Calculated properties

1. orthorhombic Cu3Sr5 (Fmmm, No. 69), Mn-on-Cu substitution (8-fold site), 1 in 12: r2SCAN meta-GGA electronic DOS in a window of about ±0.4 eV centered on the Fermi energy 0.700 states/eV per atom, spin polarization P close to the Fermi level -4.22 %, total spin moment per cell 4.4 μ_B, highest spin moment of any atom 4.940 μ_B
2. tetragonal SnNi4Sr2As3 (P-4m2, No. 115), Pb-on-Sn substitution, 1 in 4: DFT (PBEsol) energy of substitution 0.86 eV
3. rhombohedral Sc8C3Se4O (R-3m, No. 166), neutral vacancy on the Sc sublattice (next to 2 C and 1 O), 32-atom cell, from the pure elements: PET-OMat-S (machine-learned potential) formation energy 3.30 eV
4. Pd2Se3 (Pbcn), (010) surface, 9.8 Å film: HSEsol (remark: doubtful: it includes the strain energy of another functional's geometry) E_surf 0.65 J/m²
5. trigonal Fe2RuCa2BaO9 (P3m1, No. 156): r2SCAN+rVV10 magnetic moment per atom 0.74 μB per atom
6. tetragonal AlPd9Ti2 (P4/mmm, No. 123), Zn-on-Al substitution, 1 in 4: r2SCAN meta-GGA a-axis length 3.891 angstrom, c-axis lattice parameter 11.64 angstrom, average bond length at the dopant site (12 nearest neighbors) 2.767 angstrom, volume change per atom 0.085 %
7. Mn2ZrWO8 (Cmmm), (010) surface, 10.5 Å film: HSE06 hybrid DFT (remark: not the ground state) CBM depth below vacuum 5.28 eV
8. La3RhPt2In3 (P-62m), (10-10) surface, 19.9 Å film: DFT (PBEsol) E_surf 1.21 J/m²
9. cubic WCoCa2O6 (Fm-3m, No. 225): PET-OMat-S (machine-learned potential) atomic volume 12.4 Å³/atom [experiment: WCoCa2O6 (P21/c): volume 11.67 Å³/atom (diffraction)]
10. hexagonal Rh6In3B2Sn2 (P-62m, No. 189), neutral Sn on the In site, 26-atom cell: r2SCAN meta-GGA electronic DOS in a window of about ±0.4 eV centered on the Fermi energy 0.302 states/eV per atom
11. Ti5PtZn2 (C2/m), Ga substituting for Zn, 1 in 8: DFT (PBEsol) electronic DOS in a window of about ±0.4 eV centered on the Fermi energy 1.171 states/eV per atom
12. tetragonal LaMg4Ca3 (P4/mmm, No. 123), neutral vacancy on the Ca sublattice (site 1 of 2), 32-atom cell, from the pure elements: DFT-LDA formation energy 1.44 eV